DFT results

| Crystal | Symmetry | Case | Method | Remark | Result | measured |
|---|---|---|---|---|---|---|
| ordered InP0.6As0.4 | R3m, No. 160 | - | r2SCANh | - | calculated smallest direct gap 0.994 eV | InP0.6As0.4 (alloy, F-43m): band gap 0.93 eV (film, 4 K, photoluminescence) |
| Cs2VI3F | Immm, No. 71 | - | PBEsol+DMFT | - | largest lasting moment of a d shell in the paramagnet 2.994 μB; largest instantaneous moment of a d shell 3.041 μB | - |
| 3R-MoTe2 | - | at 1.5 GPa | B1WC | - | calculated smallest direct gap 1.803 eV | MoTe2 (P63/mmc) at ambient pressure: smallest direct gap 1.06 eV (spectroscopic ellipsometry) |
| SrInAlTeSe3 | Aem2, No. 39 | - | DFT-r2SCAN | - | energy of formation -1.24 eV/atom | - |
| YTeI | Pmmn, No. 59 | - | rev-vdW-DF2 | doubtful | hole mass (harmonic mean over directions) 0.404 m_e | - |
| NS | P21/c | at 1.5 GPa | PET-OMat-S+D3(BJ) (machine-learned potential) | - | volume 15.4 Å³/atom | - |
| In4GaP3As2 | R3m, No. 160 | - | MACE-MPA-0 (machine-learned potential) | - | energy of formation -0.24 eV/atom | - |
| Hg6SSe5 | P3m1 | - | PET-OMat-S (machine-learned potential) | - | elastic constant C44 13.10 GPa; Poisson's ratio (Hill average) 0.340; longitudinal speed of sound in a polycrystal 2.861 km/s; transverse speed of sound in a polycrystal 1.408 km/s; elastic Debye temperature 151.2 K | - |
| SrZrO3 | R-3c, No. 167 | - | WC | - | volume 13.8 Å³/atom | SrZrO3 (Pnma): volume 13.79 Å³/atom (diffraction) |
| Sc2AgZn | Cmcm | - | AM05 | - | energy of formation -0.32 eV/atom | - |
| HfTiWCu | Imm2, No. 44 | - | AM05 | - | density of states within about 0.4 eV of the Fermi level 0.755 states/eV per atom | - |
| ZrSe5 | Cmcm, No. 63 | under uniaxial strain of -1.6% in the [001] direction | r2SCAN+D3(BJ)-ATM | - | volume 26.2 Å³/atom | - |
| BaMgZrSe4 | P4/nbm, No. 125 | +2.4% biaxial strain parallel to (001) | DFT-r2SCAN | - | lowest optical phonon at the zone centre (negative if imaginary) 36.49 cm⁻¹; mean electronic relative permittivity 4.484; long-wavelength refractive index (mean over directions) 2.117; birefringence (extraordinary less ordinary index) -0.034 | - |
| ordered Hf0.5Ti0.5O3 | Pm, No. 6 | - | rVV10 | - | calculated smallest direct gap 2.152 eV | - |
| V3Re | Cmmm, No. 65 | - | PET-OMat-S (machine-learned potential) | - | volume 13.7 Å³/atom | - |
| Y3PdAg2 | P4/mmm, No. 123 | at the lattice parameters of Y3PdZn2 | DFT-HSE06 | - | density of states within about 0.2 eV of the Fermi level 0.631 states/eV per atom | - |
| ZrNbW2Ge2 | P4mm, No. 99 | - | DFT-HSE06 | - | calculated band gap 0.00 eV | - |
| Mn2Fe2InGa3 | Fmmm | - | DFT-PBEsol | not the ground state | volume 13.4 Å³/atom | - |
| CaLaAl2Si2 | P-3m1, No. 164 | - | DFT-PBEsol | - | phonon-limited resistivity at 300 K 51.2 μΩ cm | - |
| MgCd2HgSeTe3 | Cm, No. 8 | - | evGW@r2SCAN | - | calculated band gap 1.45 eV | - |
| AlGe | Cm, No. 8 | - | DFT-PBEsol | - | calculated band gap 0.00 eV | - |
| MgLa2SnO6 | R-3, No. 148 | - | SevenNet-0 (machine-learned potential) | - | volume 13.3 Å³/atom | - |
| Cd6ZnSe7 | R3m, No. 160 | - | DFT-r2SCAN | - | lowest optical phonon at the zone centre (negative if imaginary) 19.08 cm⁻¹ | - |
| ordered Ta1.5Nb2.5Au | Amm2, No. 38 | at 2 GPa | optB86b-vdW | - | density of states within about 0.2 eV of the Fermi level 0.923 states/eV per atom | - |